DFT results

MgLa2TiO6 (R-3) / SOGGA / volume 11.9 Å³/atom; vs experimental value: MgLa2TiO6 (P21/c): volume = 12.10 Å³/atom (diffraction)
B4 MgSe, (10$\bar{1}$0)-plane biaxial strain: -1.2% / PET-MAD-S 1.6 (machine-learned potential) / volume 26.1 Å³/atom
InP (P42/mnm) / SCAN+rVV10 / volume 26.7 Å³/atom; vs experimental value: InP (F-43m): volume = 25.03 Å³/atom (diffraction)
ordered In$_{0.6}$Al$_{0.4}$P$_{0.2}$Sb$_{0.8}$ (R3m), (0001)-plane biaxial strain: +1% / r2SCAN+SOC / volume 31.3 Å³/atom
LuSbO$_{4}$ (I4$_{1}$/a) / HISS / volume 12.0 Å³/atom
GaZn$_{2}$Y$_{3}$ (P$\bar{3}$m1) / r2SCAN+SOC / volume 22.7 Å³/atom
CrVB$_{2}$ (Amm2), under 10 GPa / r²SCAN / volume 8.3 Å³/atom
AuCuSb$_{4}$ (Fdd2) / GGA-PBEsol / volume 24.1 Å³/atom
AlIn$_{2}$NSb$_{2}$ (P3m1), under 4 GPa / r²SCAN / volume 24.4 Å³/atom
Sr3AlO (Pm-3m) / N12 / volume 26.4 Å³/atom
MgCd3Te4 (P3m1), +1% uniaxial strain along [1-100] / HSE / volume 35.1 Å³/atom
BaScPt2Zn (I-4m2) / SevenNet-0 (machine-learned potential) / volume 22.7 Å³/atom
Pd$_{5}$Ni (P$\bar{6}$2m) / SevenNet-l3i5 (machine-learned potential) / volume 14.8 Å³/atom
ordered Mg$_{0.5}$Cd$_{0.25}$Zn$_{0.25}$S (Amm2) / r2SCAN+rVV10 / volume 22.3 Å³/atom
Zn$_{2}$PtY$_{3}$ (P$\bar{3}$m1) / GGA-PBEsol / volume 21.3 Å³/atom
NbRuIrMo (Pmmm) / mBEEF / volume 14.8 Å³/atom